Within r²SCAN+D4, cubic elpasolite MnKCs2F6 is found to have a calculated energy gap of 1.19 eV. triclinic silver dimolybdate was studied in HSE (remark: it relaxed far from the starting structure), where its calculated energy gap equals 3.44 eV. Experimentally, it has a band gap of 2.63 eV (diffuse reflectance). α-cadmium sulfate was studied in PBE0, where its calculated energy gap equals 6.01 eV. TbInO3 in P63cm was studied in HSE06+D3 (remark: 4f levels left out), where its calculated energy gap equals 3.65 eV. Within mTASK, lithium gallium selenide (LiGaSe2) in #33 (single point on the r2SCAN geometry) is found to have a calculated energy gap of 3.87 eV. When it is measured, the band gap is 3.13 eV (295 K, optical transmittance). Within evGW0, potassium nonahydridorhenate (K2ReH9) in #189 (single point on the r2SCAN geometry) is found to have a calculated energy gap of 8.25 eV. alpha-tungsten hexachloride was studied in LAK, where its calculated energy gap equals 2.01 eV. rock-salt RbI in Fm-3m was studied in optB88-vdW, where its calculated energy gap equals 3.79 eV. In the lab, it shows a band gap of 6.15 eV (NaCl structure).